{"compound": "rhombohedral Hf₈C₅", "space_group": "R3̄m", "system": "biaxially strained by -1% in the (0001) plane", "method": "LDA", "density of electronic states g(E) within roughly 0.4 eV on either side of the Fermi level [states/eV per atom]": 0.424}
{"compound": "trigonal VSnTe₄", "space_group": "P3m1", "system": "ISPIN = 1", "method": "r²SCAN", "density of electronic states g(E) within roughly 0.4 eV on either side of the Fermi level [states/eV per atom]": 0.848}
{"compound": "orthorhombic InB₇P₈", "space_group": "Imm2", "method": "vdW-DF-C09", "density of electronic states g(E) within roughly 0.4 eV on either side of the Fermi level [states/eV per atom]": 0.053}
{"compound": "rhombohedral Pb₇Ge₃Sn₄", "space_group": "R3m", "system": "external pressure of 1.5 GPa", "method": "r²SCAN", "density of electronic states g(E) within roughly 0.4 eV on either side of the Fermi level [states/eV per atom]": 0.187}
{"compound": "orthorhombic ordered Hf₀.₅Zr₀.₅Si₀.₅Ge₀.₅", "space_group": "Pmma", "method": "GGA-PBE", "density of electronic states g(E) within roughly 0.4 eV on either side of the Fermi level [states/eV per atom]": 0.449, "Voigt–Reuss–Hill shear modulus [GPa]": 37.63, "Hill Young's modulus EH [GPa]": 101.6, "maximum zone-centre vibrational frequency of the computational cell [cm^-1]": 323.9, "Poisson's ratio from the Hill-averaged bulk and shear moduli": 0.350, "polycrystalline longitudinal sound velocity [km/s]": 4.449}
{"compound": "monoclinic MoReS₄", "space_group": "C2/m", "system": "ε_[001] = +2%, uniaxial", "method": "r²SCAN+D3(BJ)", "density of electronic states g(E) within roughly 0.4 eV on either side of the Fermi level [states/eV per atom]": 0.404, "total energy per atom referenced to zero strain [meV atom⁻¹]": 3.122, "axial stress under uniaxial loading (tensile positive) [GPa]": 2.738}
{"compound": "TiV2NbO8", "space_group": "Cmm2", "system": "+3.38% shear strain between [001] and [100]", "method": "GGA-PBEsol", "density of electronic states g(E) within roughly 0.4 eV on either side of the Fermi level [states/eV per atom]": 0.382, "spin polarisation in the vicinity of the Fermi level [%]": 82.37, "highest spin moment of any atom [μB]": 1.380, "total energy per atom referenced to zero strain [meV atom⁻¹]": 4.013, "shearing stress [GPa]": 3.650}
{"compound": "orthorhombic PbHf₃Se₈", "space_group": "Cmmm", "method": "r²SCAN", "density of electronic states g(E) within roughly 0.4 eV on either side of the Fermi level [states/eV per atom]": 0.392}
{"compound": "monoclinic HfTi₆N₇", "space_group": "C2/m", "system": "ε_[001] = -0.8%, uniaxial", "method": "revPBE", "density of electronic states g(E) within roughly 0.4 eV on either side of the Fermi level [states/eV per atom]": 0.402}
{"compound": "Ta3Ti2WN6", "space_group": "P3", "system": "+2.4% biaxial strain in the (0001) plane, other dimensions held", "method": "rSCAN", "density of electronic states g(E) within roughly 0.4 eV on either side of the Fermi level [states/eV per atom]": 0.144}
{"compound": "Ir3Ge7-type Mo₃Sb₇", "system": "external pressure of 2 GPa", "method": "AM05", "remark": "doubtful", "density of electronic states g(E) within roughly 0.4 eV on either side of the Fermi level [states/eV per atom]": 0.717}
{"compound": "Sc2Fe17C3", "space_group": "R-3m", "system": "+1.2% uniaxial strain along [0001]", "method": "revPBE", "density of electronic states g(E) within roughly 0.4 eV on either side of the Fermi level [states/eV per atom]": 1.010, "spin polarisation in the vicinity of the Fermi level [%]": -7.52, "highest spin moment of any atom [μB]": 2.350}
{"compound": "rhombohedral La₃Rh₂", "space_group": "R3̄", "method": "LDA", "density of electronic states g(E) within roughly 0.4 eV on either side of the Fermi level [states/eV per atom]": 0.837}
{"compound": "Si2SbAsTe5", "space_group": "P3m1", "system": "P3m1 order with 10% unlike pairs", "method": "LDA", "density of electronic states g(E) within roughly 0.4 eV on either side of the Fermi level [states/eV per atom]": 0.342}
{"compound": "tetragonal ThFe₄Al₈", "space_group": "I4/mmm", "system": "ε_[110] = +1.5%, uniaxial", "method": "GGA-PBEsol", "density of electronic states g(E) within roughly 0.4 eV on either side of the Fermi level [states/eV per atom]": 0.583, "spin polarisation in the vicinity of the Fermi level [%]": -28.52, "highest spin moment of any atom [μB]": 1.412, "total energy per atom referenced to zero strain [meV atom⁻¹]": 2.201, "axial stress under uniaxial loading (tensile positive) [GPa]": 3.175, "measured": "unstrained ThFe4Al8 (I4/mmm): ordered moment = 1 μB (powder, for Fe, 1.5 K, neutron diffraction)"}
{"compound": "orthorhombic Pb₃NAs", "space_group": "Pnma", "method": "PW91", "density of electronic states g(E) within roughly 0.4 eV on either side of the Fermi level [states/eV per atom]": 0.366}
{"compound": "lacunar spinel Mo₄AlS₈", "space_group": "F4̄3m", "method": "LDA", "density of electronic states g(E) within roughly 0.4 eV on either side of the Fermi level [states/eV per atom]": 0.535}
{"compound": "tetragonal TiNb₂MoCo₈", "space_group": "P4̄m2", "system": "biaxially strained by -2% in the (100) plane", "method": "GGA-PBE", "density of electronic states g(E) within roughly 0.4 eV on either side of the Fermi level [states/eV per atom]": 1.544, "spin polarisation in the vicinity of the Fermi level [%]": -10.77, "highest spin moment of any atom [μB]": 0.522, "total energy per atom referenced to zero strain [meV atom⁻¹]": 14.03, "average in-plane normal stress (+ tensile, − compressive) [GPa]": -8.965}
{"compound": "trigonal ordered GeS₁.₆Se₀.₄", "space_group": "P3̄m1", "method": "PBE+D3(BJ)", "density of electronic states g(E) within roughly 0.4 eV on either side of the Fermi level [states/eV per atom]": 0.135}
{"compound": "monoclinic Au₃Cu₅Sn₈", "space_group": "Pm", "method": "GGA-PBEsol", "density of electronic states g(E) within roughly 0.4 eV on either side of the Fermi level [states/eV per atom]": 0.325}
{"compound": "orthorhombic VPt₂Si₃", "space_group": "Pmc2₁", "system": "biaxially strained by +3% in the (001) plane, cell otherwise fixed", "method": "LDA", "density of electronic states g(E) within roughly 0.4 eV on either side of the Fermi level [states/eV per atom]": 0.362, "total energy per atom referenced to zero strain [meV atom⁻¹]": 32.28, "average in-plane normal stress (+ tensile, − compressive) [GPa]": 11.65}
{"compound": "monoclinic ordered Hf₀.₂₅Zr₀.₅Ti₀.₂₅Se₂", "space_group": "P2/m", "system": "biaxially strained by +0.5% in the (100) plane", "method": "rev-vdW-DF2", "density of electronic states g(E) within roughly 0.4 eV on either side of the Fermi level [states/eV per atom]": 0.231, "total energy per atom referenced to zero strain [meV atom⁻¹]": 0.370, "average in-plane normal stress (+ tensile, − compressive) [GPa]": 0.602}
{"compound": "monoclinic BaMoP₂O₈", "space_group": "C2/m", "system": "ε_[001] = -1%, uniaxial", "method": "LDA", "remark": "doubtful", "density of electronic states g(E) within roughly 0.4 eV on either side of the Fermi level [states/eV per atom]": 0.256, "spin polarisation in the vicinity of the Fermi level [%]": 87.98}
{"compound": "monoclinic HfTi₂V₃N₆", "space_group": "C2/m", "method": "GGA-PBEsol", "density of electronic states g(E) within roughly 0.4 eV on either side of the Fermi level [states/eV per atom]": 0.552}